Computed values

crystal, symmetry, system, functional, remark, computed E_gap [eV], measured
Sc4Rh3Cu, P4/mmm, -, r2SCAN meta-GGA, -, 0.00, -
BaAlCuS₃, "Cmcm, No. 63", -, DFT (PBEsol), -, 0.71, -
Cu2AuSn, R3m, at 2.5 GPa, HSE06 hybrid DFT, -, 0.00, -
Rb₂Sb₂SSe₃, "P1, No. 1", -, HSE06 hybrid DFT, -, 2.19, -
Ge2Sn2TeSSe2, Cm, at 2 GPa, HSE06 hybrid DFT, -, 0.56, -
BaSrGa₄O₈, "P1, No. 1", -, DFT-LDA, -, 3.02, -
Bi₆TeO₁₂, "R-3, No. 148", -, DD-RSH-CAM, -, 4.00, -
ZrWGe, "P4/nmm, No. 129", -, mBEEF, -, 0.00, -
Cs₂NaFeF₆, "Fm-3m, No. 225", -, r2SCAN+SOC, -, 2.77, -
B19 WIr, -, +2.4% uniaxial strain along [001], DFT-LDA, -, 0.00, -
ordered Ge₀.₈₇₅Si₀.₁₂₅, "P-4m2, No. 115", -1% uniaxial strain along [100], HSE03, -, 0.65, -
NaLiNb₂Te₄, "P-3m1, No. 164", -, DFT-LDA, -, 0.42, -
BiTeS, C2/m, +2% biaxial strain in the (001) plane, HSE06 hybrid DFT, -, 0.00, -
Bi8Te3, R-3m, at 8 GPa, HSE06 hybrid DFT, -, 0.00, -
BaTl₂O₄, "Cmcm, No. 63", +1.5% uniaxial strain along [001], HSE06 hybrid DFT, -, 0.81, -
TaNbPd, "P4/nmm, No. 129", -, DFT-LDA, -, 0.00, -
KYHfTiO₆, "F-43m, No. 216", -, GW (G0W0@PBE), -, 3.79, -
LiCuBi₂O₂S₂, "P-4m2, No. 115", -, HSE06+D3(BJ), -, 1.66, -
zircon ScVO₄, -, +3% biaxial strain in the (001) plane, HSE06 hybrid DFT, -, 4.30, "unstrained ScVO4 (I41/amd): optical gap = 3.49 eV (77 K, lowest band of the luminescence excitation spectrum)"
WHfS₂Te₂, "P-3m1, No. 164", at 3 GPa, HSE06+D3(BJ), -, 0.00, -
AtIBr₂, "Cmc2₁, No. 36", -, r2SCAN+D3(BJ), -, 1.20, -
BaCdSeTe, R3m, -, TASK, -, 2.50, -
C₈H₁₈N₂Te₄, "C2/m, No. 12", at 1 GPa, DD-RSH-CAM, -, 1.46, -
BaO₆, "C2/c, No. 15", -, HSE06 hybrid DFT, doubtful, 1.16, -